DFT results

| compound | space group | case | method | remark | result | experiment |
|---|---|---|---|---|---|---|
| ceria (CeO2) | Fm-3m | +2% biaxial strain in the (001) plane, other dimensions held | LAK | - | computed E$_{g}$^dir 2.065 eV | unstrained CeO2 (cubic fluorite, Fm-3m): smallest direct gap 3.27 eV (powder, UV-vis absorption) |
| TaZrC2 | P-4m2 | - | DFT (PBE) | - | DOS near E$_{F}$ (about ±0.2 eV) 0.357 states/eV per atom; average electron speed at the Fermi level 5.571 10⁵ m/s | - |
| Ga$_{6}$Y | Pm$\bar{3}$m, No. 221 | - | r2SCAN meta-GGA | - | density ρ 4.226 g/cm3; mean nearest-neighbour (NN) spacing 2.559 Å; lattice parameter a 5.841 Å; average nearest-neighbor distance at the 5-coordinate Ga site 2.474 Å | - |
| GaSc$_{2}$Cu$_{3}$O$_{6}$ | C2/m, No. 12 | - | DFT (PBEsol) | - | bulk elastic modulus 152 GPa | - |
| ordered CdSe$_{0.75}$S$_{0.25}$ | P$\bar{4}$3m, No. 215 | - | DFT (PBEsol) | - | shear sound speed (polycrystalline) 1.691 km/s; θ$_{D}$ from the mean sound velocity 188.4 K | - |
| ordered Ga$_{0.5}$Al$_{0.5}$N | R$\bar{3}$m, No. 166 | (11$\bar{2}$0) biaxial strain, ε = -1% | DFT (PBE) | - | computed E$_{g}$^dir 2.919 eV | - |
| TiCuAl | I4mm | - | PET-OMAD-S (machine-learned potential) | without LO-TO splitting | ω$_{max}$(Γ) 301 1/cm | - |
| ordered Nb$_{0.5}$Ta$_{0.5}$Co$_{3}$ | P$\bar{6}$m2, No. 187 | - | DFT (PBEsol) | - | volume 11.5 Å³/atom | - |